- BI₃ (triiodoborane) (P6₃/m): PET-OMat-S+D3(BJ) (machine-learned potential) volume 37.9 Å3/atom; vs measured: volume 38.96 Å³/atom (diffraction)
- Pd1 Pt1 Sr4 (C2/m): DFT (r2SCAN) bulk modulus 19 GPa
- rock-salt GaN (Fm-3m), -3% biaxial strain in the (111) plane: DFT (PBEsol) (remark: without LO-TO splitting) highest optical phonon frequency at Γ 307 1/cm; vs measured: unstrained GaN (F-43m): highest zone-centre phonon 552 cm⁻¹
- V8Au (I4/mmm), -2% biaxial strain in the (001) plane: DFT (r2SCAN) unit-cell parameter a 8.744 Å, length of lattice vector c 3.156 Å, density 8.320 g cm⁻³, average nearest-neighbor distance 2.536 Å, d_min(V–first shell) 2.457 Å, longest V–X distance (X = first-shell neighbor) 3.156 Å
- Al1 Ga3 N3 Sb1 (Cm), +2.4% biaxial strain in the (001) plane: PET-OMat-S (machine-learned potential) lowest optical-branch frequency at the BZ center (negative for an imaginary mode) 103.5 1/cm
- CsNO₃ (caesium nitrate) (Pmmn), +2% biaxial strain in the (100) plane, other dimensions held: SOGGA strain energy 1.313 meV per atom, mean biaxial stress (tension positive) 0.937 GPa
- ordered SrSe₀.₈Te₀.₂ (I4/m): r2SCAN+D4 calculated band-gap energy 2.53 eV
- Ta3 Ti1 (Cmcm): PBEsol+DMFT largest screened d-shell local moment in the paramagnetic phase 0.255 μB, largest instantaneous d-shell moment m_inst 1.624 μB, mass enhancement factor 1.072
- ordered CuAlSe₁.₅S₀.₅ (Pm): DFT (PBEsol) volume 24.1 Å3/atom
- W2Mo2Se5Te3 (P3m1): DFT (LDA) mh* (harmonic average over directions) 1.083 m₀
- Pb8SSe3Te4 (R-3m): DFT (PBEsol) average electron effective mass 0.13 m₀
- BaP₂O₆ (barium metaphosphate) (P3̄1m), on the lattice of RaP2O6: DFT (PBEsol) calculated direct band gap 4.882 eV
- Mo1 Ni5 (Cmmm): HSEsol calculated band-gap energy 0.00 eV
- Ag3 Al1 (P6̄m2): N12-SX calculated band-gap energy 0.00 eV
- ordered SnS₀.₂₅Se₀.₂₅Te₀.₅ (Pmm2): DFT (LDA) E_form -0.36 eV/atom
- ReB2-type ruthenium diboride, +2% uniaxial strain along [0001], other dimensions held: DFT (LDA) strain energy 9.148 meV per atom, tension-positive uniaxial stress 16.81 GPa
- Ag1 H4 Mo1 N1 S4 (I4̄): DFT (LDA) calculated direct band gap 1.538 eV
- BaSiF₆ (barium fluosilicate) (R3̄m), +3% uniaxial strain along [0001]: MS0 calculated direct band gap 8.481 eV
- ordered Ba₁.₅Sr₀.₅ZnAsSb (Pm): MACE-MPA-0 (machine-learned potential) E_form -0.88 eV/atom
- Bi1 In2 Se1 (R3̄m): DFT (LDA) E_form -0.19 eV/atom
- antifluorite rubidium(I) oxide: hybrid DFT (HSE06) calculated direct band gap 3.360 eV
- BaCdPt2Al (I-4m2), on the lattice of BaCdPt2In: DFT (PBEsol) (remark: doubtful: it relaxed to a cell whose proportions differ from the given one's by over 8%) density of electronic states g(E) within roughly 0.2 eV on either side of the Fermi level 0.473 states/eV per atom
- Hg1 Ni1 Sn2 Y1 (I4̄m2): HISS calculated band-gap energy 0.00 eV
- HfMn2O6 (P-31m): hybrid DFT (HSE06) (remark: not the ground state) E_form -2.31 eV/atom